Simulation summary

hexagonal Li2O2, gap: HSE06, wavelength: 589, thickness: 500; an independent-particle absorption spectrum (r2SCAN, shifted to HSE06's gap); calculated blueshift of the optical absorption onset from the electronic band gap: 0.02 eV; real part of the complex refractive index at 589 nm: 1.66; optical birefringence at 589 nm: 0.338
Al1 F5 Na2 (space group Cmcm); r2SCAN; magnetic moment per atom: 0.0 Bohr magnetons per atom
Sc5Ni2Al3 (space group Cmcm); PBEsol; square-wire resistivity ρ (w = 8 nm, T = 300 K): 94.6 μΩ·cm
Pb4SnTeS4 (space group R3m); HSE06+D3; calculated bandgap energy: 0.5 eV
F6 Rb3 Y1 (space group Fm-3m); HSE06; calculated Eg (direct): 7.93 eV
BaMg2P2 (space group P-3m1); r2SCAN+rVV10; ΔEf: -1.1 eV per atom
Hf1 Li2 P2 (space group P-4m2), temperature: 300; r2SCAN+rVV10; lattice thermal conductivity along the most conductive direction at 300 K (BTE, r2SCAN): 7.70 W/(m K); average lattice thermal conductivity κL at 300 K without isotope scattering (Boltzmann transport equation, r2SCAN): 6.82 W/(m K); four-phonon scattering rate of heat-carrying phonons normalized to their total rate at 300 K (Boltzmann equation, r2SCAN functional): 5.8 %; phonon mean free path at 50% cumulative lattice thermal conductivity at 300 K (BTE, r2SCAN): 36.6 nm; lattice thermal conductivity along the a axis at 300 K from the Boltzmann transport equation with r2SCAN: 7.70 W/(m K); phonon thermal conductivity along b at 300 K from r²SCAN Boltzmann transport calculations: 7.70 W/(m K)
MgMoO4 (space group P-1), no spin; r2SCAN; volume per atom: 11 A^3/atom [experiment: MgMoO4 (C2/m): volume = 13.23 Å³/atom (293 K, diffraction)]